Crystal & Space group & Case & Functional & Computed energy gap [eV] & observed \\
\hline
SiGe & Pmna, no. 53 & - & GLLB-SC & 0.83 & Si0.5Ge0.5 (alloy, amorphous): optical gap 1.45 eV (film, hydrogenated a-Si,Ge:H, about 50 at.% Ge, glow discharge, Tauc plot) \\
Sc2InAlGaN5 & C2/m & - & PBE & 1.00 & - \\
chalcopyrite CuAlSe2 & I-42d & (110) surface, 5.9 Å film & PBEsol & 0.63 & bulk CuAlSe2 (I-42d): band gap 2.67 eV (direct) \\
SrZrO$_{3}$ & Imma, no. 74 & - & WC & 3.51 & - \\
HfO$_{2}$ & - & (100) slab, about 9 Å thick, with Sn for the outermost Hf & PBE & 0.56 & - \\
ZrMoN$_{2}$ & P-6m2, no. 187 & - & r²SCAN & 0.00 & - \\
IrCu$_{5}$Al$_{4}$ & C2/m, no. 12 & - & PBEsol & 0.00 & - \\
rutile TiO$_{2}$ & P4$_{2}$/mnm, no. 136 & (100)-oriented surface, 6.9 Å film & HSEsol & 3.71 & bulk TiO2 (rutile, P42/mnm): band gap 3.1 eV (nominal reported gap) \\
Ge2SSe & Cm & - & RPBE & 0.25 & Ge2SSe (alloy, Pnma): band gap 1.38 eV (polarised absorption and photoreflectance) \\
cinnabar HgTe & - & (10-10)-oriented surface, 14.9 Å film & PBE & 0.85 & bulk HgTe (F-43m): band gap 0 eV (a semimetal, at an unstated temperature) \\
TiSi & Cmmm, no. 65 & (100)-oriented surface, 5.4 Å film & rVV10 & 0.00 & bulk TiSi (Pnma): band gap 0 eV (metallic, no gap) \\
Ti$_{3}$SnSi$_{4}$S$_{16}$ & I-4m2, no. 119 & - & PBE0 & 2.33 & - \\